First-principles data

SevenNet-l3i5 (machine-learned potential) predicts that CO2 (space group C2) has a cell volume per atom of 9.5 Å^3/atom. In the lab, CO2 (Pa-3) shows a volume of 14.82 Å³/atom (150 K, diffraction).